formula & space group & system & method & remark & result & experiment \\
\hline
CsCuC2 & P42/mmc & - & HSE06 hybrid DFT & - & a 4.955 Å; unit-cell edge length c 9.375 Å; D_calc 3.182 g/cm^3; average nearest-neighbour interatomic distance 1.951 Å & a = 4.941 Å (X-ray powder diffraction) \\
Ca3VN3 & Cmcm & - & r2SCAN meta-GGA & - & a 8.491 Å; b 10.33 Å; unit-cell edge length c 5.051 Å; D_calc 3.196 g/cm^3; average nearest-neighbour interatomic distance 2.074 Å & a = 8.536, b = 10.377, c = 5.064 Å (diffraction, on the paper's own axes) \\
SrNiSi & P4/nmm & biaxially strained by +1% in the (001) plane & r2SCAN meta-GGA & - & a 4.023 Å; unit-cell edge length c 8.810 Å; D_calc 4.061 g/cm^3; average nearest-neighbour interatomic distance 2.599 Å; min. Sr–1NN distance 3.226 Å; maximum distance from Sr to its first-shell neighbors 3.291 Å & - \\
MgTiIrGa & F-43m & - & HSE06 hybrid DFT & - & a 6.190 Å; D_calc 9.357 g/cm^3; average nearest-neighbour interatomic distance 2.680 Å; min. Ti–1NN distance 2.680 Å; maximum distance from Ti to its first-shell neighbors 2.680 Å & - \\
B2ClBr5 & Pm & at 8 GPa & HSE06+D3 & - & a 5.775 Å; b 5.858 Å; unit-cell edge length c 5.798 Å; D_calc 4.452 g/cm^3; average nearest-neighbour interatomic distance 1.832 Å; min. Cl–1NN distance 1.716 Å & - \\
PbCdSe2 & P3m1 & - & r²SCAN+rVV10 & - & a 4.152 Å; unit-cell edge length c 15.03 Å; D_calc 7.071 g/cm^3; average nearest-neighbour interatomic distance 2.750 Å & - \\
MgCd4Se2Te3 & R3m & - & HSE06 hybrid DFT & - & a 4.508 Å; unit-cell edge length c 55.22 Å; D_calc 5.202 g/cm^3; average nearest-neighbour interatomic distance 2.732 Å; min. Se–1NN distance 2.659 Å; maximum distance from Se to its first-shell neighbors 2.719 Å & - \\
Sc4Au3In & R-3m & under 3 GPa pressure & r2SCAN meta-GGA & - & a 4.797 Å; unit-cell edge length c 23.53 Å; D_calc 9.410 g/cm^3; average nearest-neighbour interatomic distance 2.861 Å & - \\
IrZnIn2 & P63/mmc & - & r2SCAN meta-GGA & - & a 4.442 Å; unit-cell edge length c 8.608 Å; D_calc 11.00 g/cm^3; average nearest-neighbour interatomic distance 2.711 Å & - \\
Rb2CdF2Cl2 & I4/mmm & - & r2SCAN meta-GGA & - & a 4.585 Å; unit-cell edge length c 15.81 Å; D_calc 3.919 g/cm^3; average nearest-neighbour interatomic distance 2.581 Å & - \\
Nb2Au3 & Fmmm & - & r2SCAN meta-GGA & - & a 4.105 Å; b 4.106 Å; unit-cell edge length c 20.70 Å; D_calc 14.79 g/cm^3; average nearest-neighbour interatomic distance 2.881 Å; mean Nb–neighbor distance (12 nearest neighbors) 2.898 Å & - \\
CoTeO & P4/nmm & - & DFT (PBEsol) & doubtful: the run may have ended in a false, metastable or unconverged electronic or spin state & a 3.890 Å; unit-cell edge length c 6.743 Å; D_calc 6.593 g/cm^3; average nearest-neighbour interatomic distance 2.152 Å; mean Co–neighbor distance (4 nearest neighbors) 1.976 Å & - \\
MgPb5SSe5 & P2/m & biaxially strained by +3% in the (001) plane & HSE06 hybrid DFT & - & a 7.634 Å; b 4.388 Å; unit-cell edge length c 10.14 Å; D_calc 7.268 g/cm^3; average nearest-neighbour interatomic distance 2.927 Å; min. S–1NN distance 2.917 Å & - \\
cinnabar (HgS) & - & under uniaxial strain of +0.75% in the [0001] direction & r²SCAN+D3(BJ) & - & a 4.174 Å; unit-cell edge length c 9.628 Å; D_calc 7.979 g/cm^3; average nearest-neighbour interatomic distance 2.388 Å; min. Hg–1NN distance 2.388 Å; maximum distance from Hg to its first-shell neighbors 2.388 Å & unstrained HgS (P3121): density = 8.09 g/cm³ (vermilion); unstrained HgS (α, cinnabar, P3121): a = 4.149, c = 9.495 Å \\
B19 NbPt & - & under uniaxial strain of -1.6% in the [001] direction & r2SCAN meta-GGA & - & a 4.648 Å; b 2.800 Å; unit-cell edge length c 4.951 Å; D_calc 14.84 g/cm^3; average nearest-neighbour interatomic distance 2.800 Å; min. Pt–1NN distance 2.800 Å & - \\
Ti3Mo2Pt & P4/mmm & under 6 GPa pressure & r2SCAN meta-GGA & - & a 3.144 Å; unit-cell edge length c 9.226 Å; D_calc 9.664 g/cm^3; average nearest-neighbour interatomic distance 2.690 Å; min. Ti–1NN distance 2.677 Å; maximum distance from Ti to its first-shell neighbors 3.144 Å & - \\